A freestanding sheet of rhombohedral tungsten disulfide (1L) was studied in r²SCAN+rVV10, where its valence band maximum below the vacuum level equals 5.89 eV. As measured, WS2 (R3m) has an ionisation energy of 5.74 eV (film, 1 layer).

Within PBEsol, ClF3Rb4 (Pm-3m, #221) is found to have a bulk modulus B of 23 GPa.

Within vdW-DF2, the (111) surface of Cu2O (Pn-3m) (7.4 Å film) is found to have an EA of 4.73 eV. In the lab, Cu2O (Pn-3m) shows an electron affinity of 3.1 eV (approximate value).

Within PBEsol, Cd incorporated on the In sublattice (next to 1 As and 3 P) in AsGaIn3P3 (Pmm2, #25) (8.33% Cd doping) is found to have a lattice parameter a of 4.091 Å, a length of lattice vector b of 8.217 Å, a length of lattice vector c of 5.833 Å, an avg. dopant–NN distance (4 neighbors) of 2.540 Å and a lattice volume change on a per-atom basis of -0.350 %.

Within PBE0@PBE, neutral S on the Se site (site 2 of 3) in SSe3W2 (P3m1, #156) (24-atom supercell) is found to have a theoretical max. energy gap near EF of 2.085 eV and a theoretical energy gap between occupied and unoccupied states of 2.085 eV.

Within LDA, In incorporated on the Si sublattice in alpha-ThSi2-type lanthanum disilicide (I41/amd, #141) (1 out of 20) is found to have a mean density of states in a window of roughly ±0.4 eV centred on EF of 0.482 states/eV per atom.

A freestanding sheet of Ga2In2SSe3 (Cm, #8) (2 monolayers) was studied in PBE+D3, where its theoretical Eg equals 1.07 eV.

Within PBEsol, a neutral vacant S site in tricobalt tetrasulfide (Co3S4) (I41/amd, #141) (28-atom supercell) is found to have a mean density of states in a window of roughly ±0.4 eV centred on EF of 0.670 states/eV per atom, an electron spin polarization in an energy window around EF of -4.66 %, a net magnetic moment of the simulation cell (spin only) of 1.846 μ_B and a largest local magnetic moment (spin contribution) of 1.216 μ_B.

Within PET-OMat-S (machine-learned potential), a neutral Sb vacancy in ScGe2SbTe5 (P3m1) (36-atom cell, from the pure elements) (remark: doubtful: it includes the strain energy of another functional's geometry) is found to have an energy of formation of 0.80 eV.

Within LDA, an AlGaNP(11-20) slab (R3m, #160) (5.3-Å-thick slab) is found to have an EA of 4.78 eV.

Within vdW-DF-cx, a freestanding sheet of hexagonal molybdenum ditelluride (2 monolayers) is found to have an average electron effective mass of 0.56 m_e.

Ga4PN3 (P-43m) was studied in PET-OMat-S (machine-learned potential), where its V/N equals 13.8 Å³ per atom.

Within PBE, the (110) facet of sodium carbide (NaC) (I41/acd, #142) (4.7-Å-thick slab) is found to have a valence band maximum below the vacuum level of 4.63 eV.

a Mo3NbTaTi(010) slab (Cmm2, #35) (9.1-Å-thick slab) was studied in PBE, where its theoretical Eg equals 0.00 eV.

BaMoO8P2 (C2/m, #12) was studied in MS2, where its mean density of states in a window of roughly ±0.4 eV centred on EF equals 0.207 states/eV per atom, its electron spin polarization in an energy window around EF equals 100 % and its largest local magnetic moment (spin contribution) equals 1.760 μ_B. In the lab, it shows an ordered moment of 1.42 μB (monoclinic yavapaiite-type, for Mo, 1.5 K, neutron powder diffraction).

Within PET-MAD-S 1.6 (machine-learned potential), AgAlF6KRb (F-43m, #216) is found to have a shear modulus (VRH average) of 19.20 GPa, a Young's modulus E in the Hill approximation of 51.76 GPa, a max. Γ phonon freq. (computed cell) of 566.2 cm-1, a Poisson's ratio (Hill) of 0.348, a longitudinal sound velocity vl (polycrystalline) of 4.450 km/s and a polycrystalline transverse sound velocity of 2.149 km/s.

HfN3TiZr (Imm2, #44) was studied in revPBE (remark: doubtful: it includes the strain energy of another functional's geometry), where its formation energy from the elements equals -1.56 eV per atom.

Within LDA, F incorporated on the O sublattice (site 6 of 8) in O8Ti3Zr (Pm, #6) (12.5% F doping) is found to have a lattice parameter a of 6.067 Å, a length of lattice vector b of 3.795 Å, a length of lattice vector c of 8.924 Å, an avg. dopant–NN distance (2 neighbors) of 1.917 Å and a lattice volume change on a per-atom basis of 0.142 %.

YNbSe4 (P2/m) was studied in PBE+D3(BJ), where its lattice parameter a equals 5.886 Å, its length of lattice vector b equals 3.697 Å, its length of lattice vector c equals 6.674 Å, its mass per unit volume equals 5.691 g/cm³, its average distance from each atom to its closest neighbor equals 2.627 Å and its lattice angle β of the conventional cell equals 91.03 °.

a GeTiY(100) slab (P4/nmm, #129) (4.0-Å-thick slab) was studied in PBEsol, where its work function Φ equals 3.24 eV.

Within HSE06, the (110) surface of VNbO4 (I41md) (4.7 Å film) (remark: doubtful: this k-mesh is coarse for a metal) is found to have an EA of 4.13 eV.

Sb incorporated on the Sn sublattice (6-fold site) in Ge2N8SiSn3 (C2/m, #12) (1 out of 6) was studied in r²SCAN, where its theoretical max. energy gap near EF equals 1.349 eV and its theoretical energy gap between occupied and unoccupied states equals 0.000 eV.

Within LDA, the (001) facet of high-temperature clinoenstatite (magnesium metasilicate) (C2/c, #15) (9.8-Å-thick slab) (remark: doubtful: it includes the strain energy of another functional's geometry) is found to have a surface formation energy of 1.31 J m⁻².

Cd incorporated on the Ga sublattice in IGZO (InGaZnO4) (R3m, #160) (1 out of 4) was studied in r²SCAN (remark: doubtful), where its net magnetic moment of the simulation cell (spin only) equals 0.995 μ_B.

Neutral W on the Mo site (site 1 of 3) in Mo3Se6Te2W (P3m1, #156) (36 atoms per supercell, pure elements as reference) was studied in MACE-MPA-0+D3(BJ) (machine-learned potential), where its energy of formation equals 0.48 eV.

Within PET-OMat-S (machine-learned potential), a Si6TaW2(100) slab (C2/m, #12) (4.0-Å-thick slab) is found to have a surface formation energy of 1.98 J m⁻².

Within PBE, a (0001) film of Cu (about 13 Å thick, with Pd for the outermost Cu) is found to have an average distance from each atom to its closest neighbor of 2.567 Å, a thickness excluding van der Waals radii of 10.70 Å and a dNN between a substituted site and the rest of the film of 2.670 Å.

A neutral vacant O site (next to 3 Mn) in Mn3O8Zn2 (P63mc, #186) (26-atom supercell) was studied in HSE03 (remark: doubtful), where its theoretical max. energy gap near EF equals 0.712 eV.

As incorporated on the Se sublattice in KNaSe (F-43m, #216) (1 out of 8) was studied in r²SCAN, where its net magnetic moment of the simulation cell (spin only) equals 1 μ_B.

A sheet of W2Se3Te (C2/m) (1 layer) was studied in HSE06@PBE (remark: doubtful), where its valence band maximum below the vacuum level equals 5.30 eV.

Within PBE, a thin film exposing the (11-20) face of MgSe2Zn (around 10 Å in thickness) is found to have an EA of 3.60 eV.

an AuLi2NiO4(100) slab (I-4m2, #119) (10.8-Å-thick slab) was studied in r²SCAN, where its work function Φ equals 5.09 eV.